Computed values

Within HISS, GaAl4As5 (gallium aluminum arsenide) (space group Cm, monoclinic) is found to have a computed band gap of 2.35 eV.
the Zr-V-W compound ZrVW (space group P4/nmm, tetragonal) was studied in HSE06, where its density of states within about 0.2 eV of the Fermi level equals 0.796 states/eV per atom.
Within r²SCAN+rVV10, WTe3Se8 (space group R-3m) (at 1 GPa) is found to have a lowest optical phonon at the zone centre (negative if imaginary) of 50.13 cm⁻¹.
Within PBEsol, AgInS2 (silver indium sulfide) (space group C2/m, monoclinic) (remark: doubtful: it relaxed to a cell whose proportions differ from the given one's by over 8%) is found to have a volume of 23.6 Å³/atom. Measurements on AgInS2 (R-3m) find a volume of 19.76 Å³/atom (diffraction).
the Co-Pt-Ni compound CoPt4Ni (space group P4/mmm, tetragonal) (+1.5% axial strain in the [100] direction) was studied in EAM (force field), where its energy relative to the unstrained cell equals 1.707 meV/atom and its uniaxial stress, positive in tension equals 2.636 GPa.
In2Ga2NAs3 (space group Cm, monoclinic) was studied in HISS, where its volume equals 21.4 Å³/atom.
Within LDA, NaCuS (sodium copper sulfide) (space group P-6m2, hexagonal) (remark: doubtful: the gap is so narrow that the bands may be inverted) is found to have a hole mass (harmonic mean over directions) of 0.395 m_e.
Within rev-vdW-DF2, Pt4Se3S5 (space group Pm, monoclinic) is found to have a formation energy of -0.45 eV/atom.
Na2LiO3 (space group Cm) was studied in RPA@r²SCAN, where its formation energy equals -1.33 eV/atom.
Ba4N2BrI (space group R-3m) was studied in PET-MAD-S 1.6 (machine-learned potential), where its formation energy equals -1.45 eV/atom.
Ga4Sn2TeS (space group I-4, tetragonal) was studied in PET-MAD-S 1.6 (machine-learned potential) (remark: without LO-TO splitting), where its highest zone-center phonon frequency equals 239 cm-1.
Within PBEsol, the W-Mo-Sn compound W6MoSn (space group Pm-3, cubic) (keeping the Nb6MoSn lattice) (remark: doubtful) is found to have a density of states within about 0.2 eV of the Fermi level of 0.641 states/eV per atom.
the Ir-Ni compound Ir2Ni (space group P-3m1, trigonal) (+2% axial strain in the [11-20] direction) was studied in HISS, where its volume equals 13.5 Å³/atom.
CsGdO2 (cesium gadolinium oxide) (space group P6_3/mmc, hexagonal) was studied in TASK, where its computed band gap equals 3.93 eV.
Within SevenNet-l3i5 (machine-learned potential), SrHfPt (space group P4/nmm) is found to have a volume of 26.8 Å³/atom.
Cd6Hg2Se5Te3 (space group P3m1) was studied in HSE06, where its volume equals 31.4 Å³/atom.
Mo2Pd5Ir (space group Amm2) was studied in r2SCAN, where its volume equals 14.8 Å³/atom.
Ba2CrTeO6 (space group Fm-3m) was studied in HSE06, where its formation energy equals -2.11 eV/atom.
Within r2SCAN, the Ru-In compound RuIn3 (space group P4_2/mnm, tetragonal) (+1.6% axial strain in the [110] direction) is found to have a mean transverse strain of -0.480 %.
Within r2SCAN, MgTe (space group Fm-3m) (remark: without LO-TO splitting) is found to have a highest zone-center phonon frequency of 145 cm-1. Experimentally, MgTe (phase not stated) has a zone-centre TO phonon of 235 cm⁻¹ (300 K, Raman spectroscopy).
Within SevenNet-0 (machine-learned potential), Ag2InO4 (silver indium oxide) (space group I4_1/a, tetragonal) is found to have a lowest optical phonon at the zone centre (negative if imaginary) of 95.93 cm⁻¹.
Within MACE-MPA-0 (machine-learned potential), SrPbHf2S6 (strontium lead hafnium sulfide) (space group Imm2, orthorhombic) is found to have a formation energy of -1.42 eV/atom.
Within BLYP, Ga4Se2Te3S (space group P1, triclinic) is found to have a mean electron effective mass of 0.17 m_e.
HgCd3S4 (mercury cadmium sulfide) (space group P-4m2, tetragonal) was studied in HSE06@PBE, where its computed band gap equals 1.57 eV.